{"formula": "BaMg2AgSi", "sg": "#107", "xc": "PET-OMAD-S (machine-learned potential)", "remark": "without LO-TO splitting", "maximum zone-center phonon frequency (no LO-TO splitting) [cm-1]": 269}
{"formula": "InAl3N3Sb", "sg": "#6", "xc": "r²SCAN", "remark": "without LO-TO splitting", "maximum zone-center phonon frequency (no LO-TO splitting) [cm-1]": 760}
{"formula": "ordered In0.8Al0.2As0.6Sb0.4", "sg": "#160", "case": "-1.5% (0001) biaxial strain", "xc": "MACE-MPA-0 (machine-learned potential)", "remark": "without LO-TO splitting", "maximum zone-center phonon frequency (no LO-TO splitting) [cm-1]": 280}
{"formula": "AuZn2Al", "sg": "#119", "xc": "PBEsol", "remark": "without LO-TO splitting", "maximum zone-center phonon frequency (no LO-TO splitting) [cm-1]": 229}
{"formula": "pilsenite (Bi4Te3)", "case": "under 1.5 GPa", "xc": "r2SCAN+D3(BJ)", "remark": "without LO-TO splitting", "maximum zone-center phonon frequency (no LO-TO splitting) [cm-1]": 142, "lab value": "Bi4Te3 (R-3m): highest zone-centre phonon = 132.2 cm⁻¹ (film, 50 nm, Raman)"}
{"formula": "IrNiPb4", "sg": "P4/mmm", "xc": "HISS", "remark": "without LO-TO splitting", "maximum zone-center phonon frequency (no LO-TO splitting) [cm-1]": 131}
{"formula": "Rb2ZnCl4", "sg": "#139", "xc": "HSE06", "remark": "without LO-TO splitting", "maximum zone-center phonon frequency (no LO-TO splitting) [cm-1]": 214}
{"formula": "Ti4W", "sg": "#166", "xc": "HSE06", "remark": "without LO-TO splitting", "maximum zone-center phonon frequency (no LO-TO splitting) [cm-1]": 272}